DFT-PBE predicts that Sn6As3I2Cl [C2/m] (at 1 GPa) has a volume of 29.7 Å³ per atom.
PET-OMat-S (machine-learned potential) gives RuFe2Pt [P4/mmm] (-0.5% biaxial strain in the (001) plane) a volume of 13.1 Å³ per atom.
PET-OMAD-S (machine-learned potential) gives WTi3Si2Ge2 [Pmm2] a volume of 15.0 Å³ per atom.
SevenNet-l3i5 (machine-learned potential) predicts that NaZnO4 [P2/m] has a volume of 11.3 Å³ per atom.
DFT-r2SCAN predicts that B6P [R-3m] has a volume of 8.7 Å³ per atom.
DFT-PBEsol predicts that MgZnZr2O6 [R3] has a volume of 11.5 Å³ per atom.
DFT-PBEsol predicts that In2O3 [P-421c] has a volume of 15.3 Å³ per atom. As measured, In2O3 (R-3c) has a volume of 12.61 Å³/atom (diffraction).
PET-MAD-S 1.6+D3(BJ) (machine-learned potential) predicts that CuPt-ordered InAlP2 [R3m] has a volume of 22.7 Å³ per atom.
DFT-PBE gives MoRu2 [Fd-3m] a volume of 15.0 Å³ per atom.
WC predicts that BaPbTi2O6 [P4mm] (remark: doubtful: it relaxed to a cell whose proportions differ from the given one's by over 8%) has a volume of 12.5 Å³ per atom.
r²SCAN+rVV10 predicts that BiTaC2 [R3m] has a volume of 19.2 Å³ per atom.
WC predicts that Sr3Nb2ZrO9 [P-3m1] has a volume of 13.4 Å³ per atom.
DFT (LDA) gives CuPt-ordered GaAlAs2 (+1.5% axial strain in the [0001] direction) a volume of 22.8 Å³ per atom.
DFT-PBE gives VMn4Al8 [I4/mmm] a volume of 14.3 Å³ per atom.
MACE-MPA-0 (machine-learned potential) predicts that In2GaAlO6 [R3] (+1.6% biaxial strain in the (0001) plane) has a volume of 11.4 Å³ per atom.
DFT-PBE gives ScGa2N3 [Cm] a volume of 12.8 Å³ per atom.
DFT-PBEsol predicts that SnWO5 [Cm] ((001) plane strained biaxially by +1.5%) has a volume of 13.0 Å³ per atom.
MACE-MPA-0 (machine-learned potential) gives In2GaP2As [Imm2] a volume of 25.6 Å³ per atom.
DFT-PBEsol gives TiCo3 [I4/mmm] a volume of 11.3 Å³ per atom. In the lab, TiCo3 (Pm-3m) shows a volume of 11.80 Å³/atom (diffraction).
DFT (LDA) gives WMoSe4 [P-6m2] ((0001) plane strained biaxially by -1%) a volume of 19.1 Å³ per atom.
PET-OMAD-S (machine-learned potential) gives LaRu2As2 [I4/mmm] a volume of 18.3 Å³ per atom.
DFT (LDA) gives Hg3Bi2 [Pn-3m] a volume of 32.5 Å³ per atom.
PET-OMat-S (machine-learned potential) gives Ga2AlPAs2 [Imm2] ((001) plane strained biaxially by -1%) a volume of 22.5 Å³ per atom.
GFN1-xTB (tight binding) predicts that PdNi3Si4 [Pm] ((100) plane strained biaxially by +1.5%) (remark: doubtful: it relaxed to a cell whose proportions differ from the given one's by over 8%) has a volume of 14.6 Å³ per atom.